Calculated properties

Crystal  Symmetry  System  Method  Remark  Result  observed
Cu2Li2SeSiTe3  Pnma  -  HSE  -  calculated band gap 1.7 eV  -
WSeS  C2/m  -  r²SCAN+rVV10  -  bulk modulus 55 GPa  -
Ca3Ga2Sn3O12  I41/acd  -  r²SCAN  -  net moment 0.0 μB per atom  -
Ni9PPa2  Immm  compare: mixture  DFT-LDA  -  volume in LDA 12.51 Å³ per atom; formation energy in LDA -0.565 eV per atom  -
AlBe3CuO5(01-18) slab  R3m  -  r²SCAN  -  surface energy 1.6 J/m²  -
Bi2Sr9Te6  Cmcm  neutral missing Te atom (v_Te)  r²SCAN+rVV10  -  change of the net moment by a vacancy 0.00 μB  -
UHfC2  R-3m  -  r²SCAN  -  density 13.11 g/cm³; energy above competing phases 16 meV/atom; cohesive energy 7.42 eV/atom; states at Fermi level 0.56 per eV per atom  -
C4Hf6Sn3  P63/mmc  -  GGA-PBEsol  -  bulk modulus 152 GPa  -
Cu2InNi  Cmcm  -  r²SCAN  -  volume 13 Å³ per atom  -
BeC3CaSi2  P63/mmc  -  r²SCAN  -  electronic permittivity by r2SCAN 7.86  -
RuB  P63/mmc  -  r²SCAN  -  bulk modulus 311 GPa  RuB (P-6m2): bulk modulus = 261 GPa (powder)
O6SnTeZn  P312  -  r²SCAN  -  energy of formation -1.4 eV per atom  -
Bi18IrO36Y5  P-3  -  r²SCAN  -  density 8.10 g/cm³; energy above competing phases 85 meV/atom; cohesive energy 4.59 eV/atom  -
TlGaCl6  P21212  -  r²SCAN+rVV10  -  bulk modulus 10 GPa  -
KBa3ZnTa3N8  P21/c  (011) surface  r²SCAN  -  surface energy 1.1 J/m²  -
Al2CoO4  Fd-3m  -  r²SCAN+U  -  energy of formation -2.8 eV per atom  formation enthalpy = -1947 kJ/mol (298 K)
B3NaSi  R-3m  -  r²SCAN+rVV10  -  calculated least direct gap 2.96 eV  -
Cs4Li4Cu2Ga2Se5S3  C2  -  r²SCAN  -  shear modulus 18 GPa; Young's modulus 44 GPa  -
BeIn2Li2Mg3Te8  P1  -  derived from HSE06, and from the study of doping limits (r²SCAN+rVV10, against HSE06's band edges)  -  span between the two doping limits 0.71 eV  -
BiMn3Pd6(001) slab  C2/m  -  r²SCAN  -  adsorption energy of whole H2S in r2SCAN -0.20 eV  -
NiRh2V5(210) slab  P-4m2  -  r²SCAN  -  surface energy 2.6 J/m²  -
Cu3Na3P2  R-3m  -  DD-r²SCANH with spin-orbit coupling  -  calculated band gap 0.9 eV  -
BCo3GeY(10-10) slab  P6/mmm  -  r²SCAN  -  surface energy 2.2 J/m²  -
In2O2Ti  C2/m  -  r²SCAN  the magnetic order is undecided  largest atomic moment 0.35 μB; magnetisation 0.06 T; size of the spin polarisation at Fermi level 66 %  -
Nb2Mo3Ni7P11S2  P3m1  -  r²SCAN  -  net moment 0.0 μB per atom  -
SSeTi  Imma  -  r²SCAN  -  bulk modulus 50 GPa  -
Nd2PbPd2  P4/mbm  -  r²SCAN  4f moments left out  net moment 0.0 μB per atom  -
Ce2SbO2  P-3m1  -  r²SCAN  -  shear modulus 42 GPa; Young's modulus 106 GPa  -
Al31As16Bi2Sb15  P1  -  HSEsol  -  calculated band gap with spin-orbit coupling 0.79 eV; density 4.32 g/cm³; energy above competing phases 63 meV/atom  -
BrF15PbPd7  R3  -  r²SCAN0  the magnetic order is undecided  largest atomic moment 1.54 μB  -
SrGdScZrS6  Pmc21  -  HSE  -  calculated band gap 1.0 eV  -
Cd6S4Se4Sn(100) slab  P-42m  -  r²SCAN+rVV10  -  surface energy 0.6 J/m²  -